Simulation summary

formula; space group; system; theory; remark; result; experimental value
KLaZr2O6 (potassium lanthanum zirconium oxide); P4/mmm, tetragonal; -; CHGNet 0.3.0 (machine-learned potential); -; mean atomic volume 14.6 Å^3/atom; -
GaAlN2 (gallium aluminum nitride); P3m1, trigonal; -; LDA; -; "mean high-frequency relative permittivity 5.187; orientationally averaged refractive index in the long-wavelength limit 2.277; linear birefringence (e-ray index minus o-ray index) 0.037"; Al0.5Ga0.5N (alloy, P63mc): electronic permittivity 4.4 (film, in the basal plane, infrared ellipsometry)
AuSn2Sb2; Aea2; -; MACE-MPA-0 (machine-learned potential); -; mean atomic volume 26.5 Å^3/atom; -
HgSTe4; Pmmn, orthorhombic; -; GGA-PBE; doubtful: it includes the strain energy of another functional's geometry; formation energy from the elements 0.15 eV per atom; -
WReS2Se2; -; 2D form; GGA-PBEsol; -; density of states within about 0.2 eV of the Fermi energy 0.452 states/eV per atom; -
SrFe2HfO6 (strontium iron hafnium oxide); R3, rhombohedral; +3% (0001) biaxial strain; r2SCANh; -; "calculated lowest direct band-gap energy E_dir 3.163 eV; largest on-site spin moment 4.101 Bohr magnetons"; -
GaAl3O6; Cm; -; HSE06@PBE; -; calculated lowest direct band-gap energy E_dir 5.519 eV; GaAl3O6 (alloy, R-3c): band gap 7.88 eV (film, XPS energy-loss onset)
β-InI3; -; -3% (001) biaxial strain; r2SCAN+D3(BJ); -; "length of lattice vector a 9.573 Å; cell parameter along the b axis 5.938 Å; unit-cell edge length c 12.59 Å; ρ 4.818 g/cm³; mean NN distance 2.716 Å; shortest In nearest-neighbour distance 2.668 Å"; unstrained InI3 (P21/c): density 4.68 g/cm³
Pt-Ni-Al compound Pt3NiAl4; R3, rhombohedral; -0.5% (0001) biaxial strain; LDA; -; "density of states within about 0.2 eV of the Fermi energy 0.182 states/eV per atom; E_strained − E_unstrained 0.725 meV per atom; mean in-plane stress (negative in compression) -1.718 GPa"; -
CuGaO2; P3m1; at 4 GPa; GGA-PBE; -; "density of states within about 0.2 eV of the Fermi energy 0.414 states/eV per atom; mean carrier speed at the Fermi energy 1.242 10⁵ m/s; spin polarisation near the Fermi level -23.09 %; largest on-site spin moment 0.104 Bohr magnetons"; -
Ti2CoNiGe2 (titanium cobalt nickel germanide); Pmn2_1, orthorhombic; -1.2% (001) biaxial strain; GGA-PBE; -; "density of states within about 0.4 eV of the Fermi energy 0.736 states/eV per atom; E_strained − E_unstrained 3.259 meV per atom; mean in-plane stress (negative in compression) -3.069 GPa"; -
In6PAs5; P3m1, trigonal; -2.4% (0001) biaxial strain; GGA-PBEsol; -; lowest q = 0 optical phonon frequency ν_opt (minus sign if imaginary) 26.87 1/cm; -
Mg3Cd5; P3m1; +1.5% uniaxial strain along [1-100]; MACE-MPA-0 (machine-learned potential); -; "E_strained − E_unstrained 0.343 meV per atom; longitudinal stress in uniaxial tension (+) or compression (−) 0.329 GPa"; -
wurtzite InN; P63mc; -; HSE; -; calculated energy gap 0.57 eV; band gap 0.67 eV (wurtzite, 300 K)
Al2NP; R3m, rhombohedral; -; SevenNet-0 (machine-learned potential); -; bulk elastic modulus 85 GPa; -
ZrSe2; I41/amd; -; LDA; doubtful: it includes the strain energy of another functional's geometry; formation energy from the elements -1.19 eV per atom; -
ZnS; P63/mmc; -; MACE-MPA-0+D3(BJ) (machine-learned potential); -; formation energy from the elements -0.62 eV per atom; ZnS (β, F-43m): formation enthalpy -1.05 eV/atom
Na6MnO4 (sodium manganese oxide); P6_3mc, hexagonal; -; PET-OMat-S (machine-learned potential); -; mean atomic volume 14.2 Å^3/atom; -
GaAlNSb; R3m; -; PBE+D3; -; "density of states within about 0.2 eV of the Fermi energy 0.303 states/eV per atom; mean carrier speed at the Fermi energy 5.309 10⁵ m/s"; -
Sc2InAlN4; R3m; +1% biaxial strain in the (0001) plane; GGA-PBE; -; calculated energy gap 0.97 eV; -
AuTlTe2 (gold thallium telluride); I-4m2, tetragonal; -2.25% (001) biaxial strain; MACE-MPA-0 (machine-learned potential); -; mean atomic volume 30.3 Å^3/atom; -
Al4TeSeS2; P3m1, trigonal; -; PBE+D3(BJ); -; conduction-band effective mass 0.61 m_0; -
Ti2TaVGe2Si6; C2, monoclinic; uniaxially strained by -2% along [010]; GGA-PBEsol; -; mean atomic volume 13.8 Å^3/atom; -
rock-salt ZrC; Fm-3m; -; MACE-MPA-0 (machine-learned potential); -; "polycrystalline longitudinal sound velocity 9.022 km s⁻¹; isotropic aggregate VS 5.383 km s⁻¹; elastic Debye temperature θD 750.2 K"; longitudinal speed of sound 8.24 km/s (298 K), Debye temperature 699 K (experimental value quoted from Chang)